Within HSE, O16 Se1 Sr2 Te1 V4 (No. 12) (under 3 GPa pressure) is found to have a calculated band gap of 2.2 eV.

Within DD-RSH-CAM, 2H-tungsten ditelluride (under 2 GPa pressure) is found to have a calculated band gap of 1.1 eV. Measurements on WTe2 (1T', 6-layer polytype) find a band gap of 0.06 eV (quantum spin Hall monolayer on bilayer graphene/6H-SiC, scanning tunneling spectroscopy).

Pd1 Sc1 Ti1 (No. 189) was studied in r²SCAN, where its calculated band gap equals 0.0 eV.

Within GGA-PBEsol, Al2 In3 N4 Sb1 (No. 160) (under 3 GPa pressure) is found to have a calculated band gap of 0.0 eV.

Au2 Cu1 Sn4 (No. 166) was studied in HSE03+SOC, where its calculated band gap equals 0.0 eV.

Within TASK, Li3 O4 Re1 (No. 44) is found to have a calculated band gap of 1.6 eV.

Co3 Ni4 Pd1 (No. 12) was studied in BEEF-vdW, where its calculated band gap equals 0.0 eV.

Within DFT-LDA, LuMg2La (Fm-3m) is found to have a calculated band gap of 0.0 eV.

NbS3-I (P-1) (+0.8% biaxial strain in the (001) plane) was studied in r²SCAN+D3(BJ), where its calculated band gap equals 0.5 eV. Experimentally, unstrained NbS3 (P-1) has a band gap of 1.0 eV (photoconduction edge).

I1 N3 Pb1 (No. 11) was studied in DFT-LDA, where its calculated band gap equals 2.1 eV.

Au1 Sn2 Te3 (No. 71) was studied in HSE, where its calculated band gap equals 0.0 eV.

Ag2GeS3 (Cmc21) (+1.6% biaxial strain in the (100) plane) was studied in HSE, where its calculated band gap equals 1.6 eV. When Ag2GeS3 (Cmc21) is measured, the optical gap is 2.04 eV (extrapolated as for an indirect gap, at an unstated temperature, by diffuse reflectance, on a polycrystalline sample).

Within HISS, Hg2 Mg1 Te3 (No. 164) is found to have a calculated band gap of 0.0 eV.

K3Na2AuO2Te (P-4m2) was studied in DFT-LDA, where its calculated band gap equals 1.5 eV.

CsCl-type cobalt monosilicide (No. 221) (-0.8% uniaxial strain parallel to [001]) was studied in GGA-PBEsol, where its calculated band gap equals 0.0 eV.

Co2 Li1 Sb1 Se4 (No. 121) (-1.5% (001) biaxial strain) was studied in MVS, where its calculated band gap equals 0.0 eV.

Co1 Li5 O2 Se1 (No. 123) was studied in r²SCAN, where its calculated band gap equals 1.0 eV.

zincblende hafnium nitride was studied in GGA-PBEsol, where its calculated band gap equals 0.0 eV. In experiments on HfN (Fm-3m), the band gap is 0 eV (a metal, no gap).

C2 Si3 (No. 74) (under 1.5 GPa pressure) was studied in r²SCAN, where its calculated band gap equals 0.0 eV.

beta-WSnO₄ was studied in HSE, where its calculated band gap equals 4.6 eV. Experimentally, WSnO4 (P213) has a band gap of 2.7 eV (β, approximate).

Within HSE06+D3(BJ), C3F6 (P-1) (at 1 GPa) is found to have a calculated band gap of 6.7 eV.

As1 Li2 S4 Tl1 (No. 121) was studied in GGA-PBEsol, where its calculated band gap equals 1.2 eV.

Na2AsGeH (P21/m) was studied in mBEEF, where its calculated band gap equals 1.0 eV.

Au1 La1 S2 (No. 7) was studied in revM06, where its calculated band gap equals 4.1 eV.